Calculated properties

Task: estimate the GW (G0W0@PBE) result for InSc2N3 (space group P-3m1, No. 164).
Answer: calculated direct band gap 3.131 eV

Q: What does PET-OMat-S (machine-learned potential) give for LuYFe4 (space group F-43m) (remark: without LO-TO splitting)?
A: The highest phonon wavenumber at q = 0 (without LO–TO splitting) is 250 cm⁻¹.

Task: estimate the PBEsol result for SbAlPAs (space group P3m1) (remark: without LO-TO splitting).
Answer: highest phonon wavenumber at q = 0 (without LO–TO splitting) 474 cm⁻¹

Task: estimate the MACE-MPA-0 (machine-learned potential) result for Nb6CN2 (space group P-3m1).
Answer: elastic stiffness c44 60.95 GPa, polycrystalline Poisson's ratio ν (Hill average) 0.355, polycrystalline longitudinal elastic wave velocity v_l 6.557 km s⁻¹, shear sound speed (polycrystalline) 3.106 km s⁻¹ and Debye temperature from elastic constants 434.0 K

Q: What does PBEsol give for an ultrathin sheet of Ge (germanium) (remark: doubtful)?
A: The work function φ is 4.78 eV.

Task: estimate the PBEsol result for HfWSe5 (space group I4mm).
Answer: V/N 39.4 A^3/atom

Q: What does PBE give for Cu8Cr6Be15 (space group Fm-3m, No. 225)?
A: The a is 10.40 Å.

Q: What does PET-MAD-S 1.6 (machine-learned potential) give for Ni5Ge3 (space group C2/c, No. 15) (under biaxial strain of -3% in the (100) plane)?
A: The V/N is 11.8 A^3/atom.

Task: estimate the PBEsol+SOC result for A15 Nb3Os (space group Pm-3n) (+2% uniaxial strain along [001]).
Answer: electronic DOS in a window of about ±0.2 eV centered on the Fermi energy 0.707 states/eV per atom

Task: estimate the GFN1-xTB (tight binding) result for GeSi2N4 (space group R3m) (-2.4% uniaxial strain along [1-100]).
Answer: conduction-band effective mass 1.01 m_0

Task: estimate the PBE+U result for Rb2Sb2Co2O7 (space group C2/m, No. 12).
Answer: a 10.12 Å, b-axis length 5.967 Å, lattice parameter c 8.643 Å and conventional unit-cell parameter β 93.50 degrees

Task: estimate the r2SCAN result for perovskite rubidium manganese fluoride (space group Pm-3m, No. 221).
Answer: D_calc 4.345 g/cc, mean nearest-neighbour distance 2.288 Å, a 4.225 Å and mean bond length between the Mn site and its 6 nearest neighbours 2.113 Å
In experiments on RbMnF3 (Pm-3m), the density is 4.356 g/cm³ (single crystal) and a = 4.24 Å.

Q: What does PBEsol give for NiFeO2 (space group Fd-3m, No. 227) (remark: not the ground state; doubtful: it includes the strain energy of another functional's geometry)?
A: The relative energy E_rel (reference: R-3m ordering) is 6.364 meV/atom.

Task: estimate the PBEsol result for ZnCo2Ge (space group Fm-3m) (at 8 GPa).
Answer: electronic DOS in a window of about ±0.2 eV centered on the Fermi energy 0.736 states/eV per atom and average Fermi velocity 2.611 10⁵ m/s

Q: What does rev-vdW-DF2 give for Ge2TeSe (space group P4/mmm)?
A: The calculated E_gap is 0.00 eV.

Q: What does PW91 give for PdSi (palladium monosilicide) (space group P63/mmc, No. 194)?
A: The electronic DOS in a window of about ±0.2 eV centered on the Fermi energy is 0.354 states/eV per atom, the average Fermi velocity is 8.947 10⁵ m/s, the Voigt–Reuss–Hill shear modulus is 26.14 GPa, the modulus of elasticity (Hill average) is 73.82 GPa, the structural energy difference relative to the P213 form is -5.47 meV/atom and the polycrystalline Poisson's ratio ν (Hill average) is 0.412.